[rev-vdW-DF2] LiSbO₂ (space group P4mm, #99), +0.8% [110] uniaxial strain: lowest zone-centre optic mode frequency (negative when imaginary) = 242.4 1/cm
[DFT-PBE] FeB-type titanium monosilicide, +1% [001] uniaxial strain (remark: without LO-TO splitting): ω_max(Γ) = 446 1/cm
[Stillinger-Weber (force field)] zinc-blende ZnS (space group F-43m), -2% uniaxial strain along [111]: average volume per atom = 19.7 A^3/atom; vs observed: unstrained ZnS (F-43m): volume = 19.84 Å³/atom (diffraction)
[DFT-PBE] LiAgCuS₂ (space group C2/m, #12): ΔHf = -0.24 eV atom⁻¹
[vdW-DF] SnMoSe₄ (space group P3m1, #156) (remark: doubtful): DOS near EF (about ±0.2 eV) = 0.462 states/eV per atom
[DFT (r2SCAN)] LiSrTiH₆ (space group F4̄3m, #216): largest on-site spin moment = 0.792 μ_B
[PBE+D3(BJ)] SnZnS₂ (space group Cm, #8): ΔHf = -0.55 eV atom⁻¹
[GFN1-xTB (tight binding)] CV2 (space group P-3m1), +0.75% biaxial strain in the (0001) plane (remark: without LO-TO splitting): ω_max(Γ) = 413 1/cm
[PET-MAD-S 1.6 (machine-learned potential)] ordered In₀.₅Ga₀.₂₅Al₀.₂₅N (space group P2₁, #4), [100], [010] shear strain component = +1.5%: E_strain = 0.592 meV per atom, σ_shear = 1.030 GPa
[DFT-PBEsol] ReSSe, sheet (remark: doubtful): workfunction = 4.24 eV
[optB88-vdW] SiSSe (space group P3m1, #156): C33 = 37.58 GPa, C44 = 10.00 GPa
[PBE+D4] cubic lanthanum aluminium oxide (space group Pm3̄m, #221), -1.5% [110] uniaxial strain (remark: doubtful): direction-averaged hole mass mh (harmonic mean) = 0.913 m_0
[TPSS] Sr₂HfSnO₆ (space group P4/mmm, #123) (remark: doubtful: it includes the strain energy of another functional's geometry): ΔHf = -2.88 eV atom⁻¹
[MS2] InGa₄AlP₆ (space group P3m1, #156) (remark: doubtful: it includes the strain energy of another functional's geometry): ΔHf = -0.41 eV atom⁻¹
[DFT (r2SCAN)] cubic hafnium(IV) oxide (remark: without LO-TO splitting): ω_max(Γ) = 601 1/cm; vs observed: HfO2 (P21/c): highest zone-centre phonon = 773 cm⁻¹ (Raman scattering)
[DFT-PBE] ordered Sc₀.₂₅Al₀.₂₅In₀.₅N (space group P2/m, #10), +2% (001) biaxial strain, out-of-plane dimension fixed (remark: doubtful): static dielectric constant = 121.2
[PET-MAD-S 1.6 (machine-learned potential)] tungsten monocarbide (WC) (space group P6₃mc, #186), lattice fixed to that of WN: C44 = 6.18 GPa, Voigt-Reuss-Hill Poisson ratio ν_VRH = 0.411; vs observed: unstrained WC (P-6m2): Poisson's ratio = 0.22 (298 K)
[DFT-PBEsol] sodium bismuth disulfide (NaBiS₂) (space group R3̄m, #166): average volume per atom = 23.4 A^3/atom
[DFT-PBE] MgZnAl4O8 (space group Cm): direction-averaged hole mass mh (harmonic mean) = 3.973 m_0
[DFT (r2SCAN)] MnCoNi₆ (space group R3̄m, #166): DOS near EF (about ±0.2 eV) = 1.074 states/eV per atom, spin polarization P close to the Fermi level = -73.22 %, largest on-site spin moment = 3.475 μ_B
[GW (G₀W₀@PBE)] 4H-carborundum (space group P6₃mc, #186), +2.4% [11̄00] uniaxial strain: calculated direct band gap = 4.177 eV; vs observed: unstrained SiC (3C, F-43m): smallest direct gap = 6.0 eV (298 K)
[DFT (r2SCAN)] VCuBr₂F (space group P2/m, #10), at 2.5 GPa: largest on-site spin moment = 2.647 μ_B
[MACE-MPA-0 (machine-learned potential)] Hf2W3N5 (space group R-3m): average volume per atom = 10.9 A^3/atom
[optB88-vdW] Co₂NiSi₆ (space group I4/mmm, #139), +1% isotropic strain within the (100) plane: DOS near EF (about ±0.2 eV) = 0.264 states/eV per atom